{"compound": "NiCo3Si8", "space_group": "Cmmm", "system": "neutral Si vacancy (next to 4 Co), 24-atom cell, from the pure elements", "method": "MACE-MPA-0 (machine-learned potential)", "formation energy E_f [eV]": 1.9}
{"compound": "hexagonal tungsten silicide", "system": "(112̄0) face, thickness t = 7.6 Å", "observed": "WSi2 (I4/mmm): work function 4.62 eV", "method": "optB88-vdW", "work function Φ [eV]": 4.8}
{"compound": "Mo3CrS4Se4", "space_group": "P3m1", "system": "Ta substituting for Mo (next to 6 S), 1 in 9", "method": "rVV10", "remark": "doubtful", "total spin moment ms of the cell [Bohr magnetons]": 0.250, "maximum local spin moment [Bohr magnetons]": 0.062}
{"compound": "zinc-blende AlAs", "space_group": "F-43m", "system": "Si substituting for As, 1 in 27", "observed": "undoped AlAs (F-43m): band gap 2.16 eV (approximate)", "method": "revPBE", "theoretical widest DOS gap near the Fermi level EF [eV]": 1.348, "theoretical energy gap between occupied and unoccupied states [eV]": 0.000}
{"compound": "A-type scandium(III) oxide", "system": "(0001) face, thickness t = 11.1 Å", "method": "PBE", "remark": "doubtful: it includes the strain energy of another functional's geometry", "surface energy [J/m2]": 0.4}
{"compound": "rock-salt ScS", "space_group": "Fm-3m", "system": "(001) surface, 10.3 Å film", "method": "PBE", "remark": "doubtful: it includes the strain energy of another functional's geometry", "surface energy [J/m2]": 0.5}
{"compound": "rhombohedral FePd (iron palladium)", "space_group": "R3̄m", "system": "Ni_{Pd}, 1 out of 16", "method": "PBE", "density of electronic states g(E) within roughly 0.4 eV on either side of the Fermi level [states/eV per atom]": 0.980, "spin polarisation near the Fermi level [%]": -64.82, "total spin moment ms of the cell [Bohr magnetons]": 50.85, "maximum local spin moment [Bohr magnetons]": 2.915}
{"compound": "B20 BeAu", "system": "(001) face, thickness t = 11.6 Å", "method": "PBE", "remark": "doubtful: it includes the strain energy of another functional's geometry", "surface energy [J/m2]": 1.3}
{"compound": "trigonal AlInNSb", "space_group": "P3m1", "system": "(112̄0) face, thickness t = 5.8 Å", "method": "r2SCAN", "remark": "doubtful: it includes the strain energy of another functional's geometry", "surface energy [J/m2]": 0.4}
{"compound": "cubic LaFeO₃ (lanthanum orthoferrite)", "space_group": "Pm3̄m", "observed": "LaFeO3 (Pnma): volume 12.10 Å³/atom (50 K, diffraction)", "method": "MACE-MPA-0 (machine-learned potential)", "volume [A^3/atom]": 12}
{"compound": "CsICl2", "space_group": "R-3m", "system": "neutral Cl-on-I antisite, 32-atom cell, from the pure elements", "method": "SevenNet-0 (machine-learned potential)", "remark": "doubtful: it relaxed to a cell whose proportions differ from the given one's by over 8%", "formation energy E_f [eV]": 0.7}
{"compound": "tetragonal Al₂SbAs", "space_group": "P4̄m2", "method": "HSE06", "theoretical band gap [eV]": 1.4}
{"compound": "LiPt", "space_group": "P-6m2", "method": "PBE", "formation energy [eV atom⁻¹]": -0.6}
{"compound": "TaHfTe₄", "system": "two-dimensional crystal", "method": "PBEsol", "work function Φ [eV]": 4.6}
{"compound": "barringerite (diiron phosphide)", "observed": "ordered moment 2.2 μB (for Fe, the largest, at the site with five P neighbours, by neutron diffraction)", "method": "r²SCAN+rVV10", "maximum local spin moment [Bohr magnetons]": 2.432}
{"compound": "rhombohedral Na₂Sb₄O₁₁", "space_group": "R3̄c", "system": "V_{Na}⁰, 34-atom host supercell", "method": "PBEsol", "total spin moment ms of the cell [Bohr magnetons]": 0.938, "maximum local spin moment [Bohr magnetons]": 0.101}
{"compound": "rhombohedral SnSb₂S₂Te₂", "space_group": "R3m", "system": "P_{Te} (3-fold site), 1 out of 8", "method": "optB88-vdW", "theoretical energy gap between occupied and unoccupied states [eV]": 0.000}
{"compound": "Fe₂MgO₃", "system": "slab model of the (001) surface, ~13 Å thick", "method": "WC", "density of electronic states g(E) within roughly 0.2 eV on either side of the Fermi level [states/eV per atom]": 0.531, "spin polarisation near the Fermi level [%]": -85.85, "maximum local spin moment [Bohr magnetons]": 3.492}
{"compound": "rocksalt tin(II) selenide", "observed": "volume 27.27 Å³/atom (diffraction)", "method": "MACE-MPA-0 (machine-learned potential)", "volume [A^3/atom]": 28}
{"compound": "monoclinic Sn₃Cd₃Ni₂PtAg", "space_group": "Pm", "method": "r2SCAN", "volume [A^3/atom]": 19}
{"compound": "hexagonal WNbS₄", "space_group": "P6̄m2", "system": "Ta_{Nb}, 1 out of 4", "method": "PBE+D3(BJ)", "cell length a [Å]": 3.225, "cell length c [Å]": 12.00, "⟨dNN⟩ (dopant site, 6-fold coordination) [Å]": 2.446, "ΔV_atom/V_atom [%]": 0.159}
{"compound": "rhombohedral AlInN₂", "space_group": "R3m", "system": "(112̄0) face, thickness t = 6.7 Å", "observed": "Al0.5In0.5N (alloy, wurtzite, P63mc): optical gap 2.56 eV (film, sputtered on sapphire, degenerate n-type 10^20-10^21 cm-3, Burstein-Moss shifted)", "method": "HSE06@PBE", "theoretical band gap [eV]": 1.9}
{"compound": "tetragonal MoW₃O₁₂", "space_group": "P4mm", "system": "V_{W}⁰ (site 2 of 3), 32-atom host supercell", "method": "PBEsol", "remark": "doubtful: the moment doesn't fit the electron count, so bands are partly filled on this k-mesh", "theoretical energy gap between occupied and unoccupied states [eV]": 0.000}
{"compound": "rhombohedral YAlO₃ (yttrium monoaluminate)", "space_group": "R3̄c", "system": "(112̄0) face, thickness t = 8.0 Å", "method": "HSE06@PBE", "theoretical direct gap Eg,dir [eV]": 5.511}